Simulation summary

r2SCAN+D4 predicts that AsClF6 (space group P1) has a volume per atom of 16.4 Å3/atom.
a study of an altermagnet's splitting in HSE06 (with r2SCAN+U's k-mesh correction) predicts that Rb4YCr2F12 (space group I4_1md) (remark: from a coarse k-mesh) has a HSE06-calculated average altermagnetic (AM) splitting of opposite-spin bands of 0.055 eV.
r2SCAN+rVV10 gives CsCuCl3 (space group P-1) (remark: the magnetic order is undecided) a FM stabilisation energy against the most favourable competing order of 0.0 meV per magnetic atom.
r²SCAN predicts that MnFeCo (space group Pnma) has a maximum local magnetic moment of 3.48 μB, a spontaneous magnetization of 2.54 T, a spin polarization ratio at the Fermi energy (absolute value) of 55 % and a FM stabilisation energy against the most favourable competing order of 82 meV per magnetic atom.
GGA-PBE gives Rb2MnVCl6 (space group Fm-3m) a theoretical density of 3.18 g/cm^3, a signed distance to the hull of all other phases (positive above) of 51 meV/atom and an atomisation energy per atom of 3.44 eV per atom.
r2SCAN+U, with Gd³⁺ and U = 5 eV gives GdNiC2 (space group Amm2) (U: 5, valence: 3) a position of the highest occupied 4f level (r2SCAN+U) of -8.0 eV and a lowest empty 4f level in r2SCAN+U of 3.7 eV.
HSE06+D3 gives CaBi2S4 (space group R-3m) a formation energy per atom of -0.97 eV per atom.
r²SCAN gives K2LiAlN2 (space group Ibam) a net spin moment of 0.00 μB per atom.
r²SCAN gives EuRe4B4 (space group P4_2/n) a bulk elastic modulus of 257 GPa.
In the lab, Mn2As2O7 (C2/m) shows a volume of 12.57 Å³/atom (295 K, diffraction). r2SCAN+U gives Mn2As2O7 (space group C2/m) a volume per atom of 12.7 Å3/atom.
r2SCAN+D4 predicts that (C12H8Cl)Cl (space group P-1) has a theoretical density of 1.56 g/cm^3.
LAK gives RbCu2VS4 (space group Ama2) a theoretical difference between the direct and fundamental band gaps (LAK) of 0.12 eV.
PBE against the same mixture predicts that Hf2S (space group P63/mmc) (compare: mixture) has a PBE decomposition energy Ed (compound minus competing-phase mixture) of -29 meV/atom.
r2SCAN+rVV10 predicts that Na4O(OH)2 (space group I4/mmm) has a volume per atom of 12.5 Å3/atom.
In experiments on CdAl2S4 (I-4), the optical gap is 3.94 eV (assuming a direct transition, at 85 K, from optical transmittance and reflectance, on a single crystal). r2SCAN+rVV10 predicts that defect chalcopyrite CdAl2S4 (space group I-4) has a theoretical band gap of 3.40 eV.
r²SCAN predicts that TiAl2Ge (space group I-4m2) (spin polarisation off) has an elastic shear modulus of 84 GPa and an elastic modulus of 203 GPa.
When MnTe (P63/mmc) is measured, the volume is 25.20 Å³/atom (diffraction). r2SCAN+rVV10 gives wurtzite MnTe (space group P6_3mc) a volume per atom of 31.0 Å3/atom.
r2SCAN+rVV10 predicts that CsAgCl2 (space group P4/nmm) has a net spin moment of 0.00 μB per atom.
r2SCAN+rVV10 gives (NO2)VF6 (space group Cmmm) a net spin moment of 0.00 μB per atom.
HSE predicts that Cs2AgCuO2 (space group C2/m) has a theoretical band gap of 2.31 eV.
r²SCAN predicts that NaCuFe2S4 (space group Pc) has a volume per atom of 20.2 Å3/atom.
In experiments on MnO (phase not stated), the ordered moment is 4.58 μB (for Mn, type-II antiferromagnetic phase). r2SCAN+U predicts that MnO (space group P1) has a maximum local magnetic moment of 3.96 μB, a spontaneous magnetization of 0.21 T and a FM stabilisation energy against the most favourable competing order of -150 meV per magnetic atom.
r²SCAN predicts that KCu4Se3 (space group P4/mmm) has a theoretical density of 5.67 g/cm^3, a signed distance to the hull of all other phases (positive above) of 13 meV/atom, an atomisation energy per atom of 3.45 eV per atom and a N(EF) of 0.37 per eV per atom.
r2SCAN+rVV10 gives NaBaSb (space group Pnma) a formation energy per atom of -1.06 eV per atom.